Calculated properties

formula & symmetry & case & theory & remark & result & measured \\
\hline
Cd2Hg2ZnS5 & R3m & -1.5% biaxial strain in the (0001) plane & HSE06 & - & computed Eg 1.2 eV & - \\
B2 CoHf & Pm-3m & - & WC & not the ground state & N(E) within ~0.2 eV of EF 0.876 states/eV per atom; ⟨vF⟩ 3.707 10⁵ m/s; spin polarization P close to the Fermi level -1.04 %; largest atomic spin magnetic moment 0.989 μB & - \\
NbHf₃C₄ & Pmmm & - & HSE06 & - & computed Eg 0.0 eV & - \\
ordered W₀.₇₅Mo₀.₂₅C & Cmm2 & - & rVV10 & - & E_form -0.1 eV atom⁻¹ & - \\
Sr₂AsI & R-3m & under uniaxial strain of +1.5% in the [1-100] direction & HSE06 & - & computed Eg 2.2 eV & - \\
Mg4SiGeO8 & P3m1 & - & rigid-ion Morse (force field) & - & isotropic shear modulus μ (Hill approximation) 49.31 GPa; polycrystalline Young's modulus (Hill) 128.6 GPa; frequency of the highest optical mode at Γ in the computed cell 886.7 cm⁻¹; excess enthalpy over a mechanical mixture of P-3m1 Mg₂SiO₄ and P-3m1 Mg₂GeO₄ 1.115 meV/atom; ν (Hill average) 0.304; longitudinal acoustic velocity (polycrystalline average) 7.094 km s⁻¹ & - \\
W₂IrPt & Pmm2 & - & HSE06 & - & N(E) within ~0.2 eV of EF 0.366 states/eV per atom; ⟨vF⟩ 6.522 10⁵ m/s & - \\
BaSrCaWO6 & Cm & - & PBEsol & - & computed Eg 3.1 eV & - \\
K₃TeH & Pm-3m & - & MGGAC & - & computed min. direct gap 4.423 eV & - \\
Na3Li2I5 & Imm2 & - & PBEsol+D3(BJ) & doubtful & orientationally averaged effective hole mass (harmonic average) 0.904 m₀ & - \\
MoPt₂ & Immm & under uniaxial strain of -3% in the [010] direction & optB88-vdW & - & lowest optical phonon frequency at Γ (imaginary shown as negative) 113.8 cm⁻¹ & - \\
monoclinic Cu₂SiS₃ & - & under uniaxial strain of +3.6% in the [001] direction & PBE0 & - & atomic volume 18 Å^3/atom & - \\
TaVC₂ & Pmmn & - & PBEsol & without LO-TO splitting & highest Γ-point phonon frequency 690 cm⁻¹ & - \\
Au₅SiP & P4/mmm & - & BLYP & - & E_form 0.2 eV atom⁻¹ & - \\
AlIn3P4 & Cm & - & PET-OMAD-S (machine-learned potential) & - & bulk modulus 69 GPa & - \\
Ba₂AlBiO₆ & Fm-3m & - & SevenNet-0 (machine-learned potential) & without LO-TO splitting & highest Γ-point phonon frequency 565 cm⁻¹ & - \\
HgNi & Pm-3m & -2.25% biaxial strain in (001), no Poisson relaxation & PBEsol & without LO-TO splitting & highest Γ-point phonon frequency 211 cm⁻¹ & - \\
SrPdAlSi₂ & I-4m2 & - & r2SCAN & - & E_form -0.6 eV atom⁻¹ & - \\
ordered PbS₀.₈Te₀.₂ & R-3m & (11-20) biaxial strain, ε = -1% & PBEsol & - & strain energy 1.799 meV/atom; avg. in-plane stress (+ = tension) -1.080 GPa & - \\
Hf₂Ir & I4/mmm & - & r2SCAN+D3(BJ)+SOC & - & N(E) within ~0.2 eV of EF 0.502 states/eV per atom; ⟨vF⟩ 4.353 10⁵ m/s & - \\
BaPdRhGe2 & I-4m2 & - & TPSS & - & N(E) within ~0.2 eV of EF 0.620 states/eV per atom & - \\
ZnAlAsSe & R3m & - & BEEF-vdW & - & atomic volume 24 Å^3/atom & - \\
Ga₂SnTe₄ & C2/m & - & HSE06 & doubtful: this method may have relaxed the cell to another structure than the given one & N(E) within ~0.2 eV of EF 0.077 states/eV per atom & - \\
Rb₃Tl₂InO₆ & C2/m & - & DSH & - & computed Eg 3.4 eV & - \\
BaLaZn2Ga2 & P-3m1 & - & SevenNet-l3i5 (machine-learned potential) & - & elastic constant C44 9.91 GPa; ν (Hill average) 0.348; longitudinal acoustic velocity (polycrystalline average) 3.274 km s⁻¹; isotropic aggregate VS 1.581 km s⁻¹; Debye temperature ΘD from the average sound velocity 177.5 K & - \\
TaSnSSe₃ & P3m1 & [11-20]–[1-100] shear strain: +3% & HSE06+D3(BJ) & - & N(E) within ~0.2 eV of EF 0.272 states/eV per atom; strain energy 3.057 meV/atom; shear stress σs 1.584 GPa & - \\
TiSe2 & I41/amd & - & r2SCAN & - & atomic volume 23 Å^3/atom & TiSe2 (P-3m1): volume = 21.60 Å³/atom (diffraction) \\
LaAlGe & P-6m2 & - & MS1 & - & computed Eg 0.0 eV & LaAlGe (body-centred tetragonal, LaPtSi type, I41md): band gap = 0 eV (metallic, no gap) \\
CaThIBr₅ & P1 & - & r2SCAN+D3(BJ) & doubtful & electron band mass 2.09 m₀ & - \\
SrCr2C2 & I4/mmm & - & HISS & - & magnetic moment per atom 1.2 Bohr magnetons per atom & - \\
ordered SrI₀.₅Br₁.₅ & P-4m2 & - & TASK & - & computed Eg 6.0 eV & - \\
ordered Ga₀.₅Al₀.₅P₀.₂₅As₀.₇₅ & Fmm2 & (001) biaxial strain, ε = +0.75% & PBEsol & without LO-TO splitting & highest Γ-point phonon frequency 408 cm⁻¹ & - \\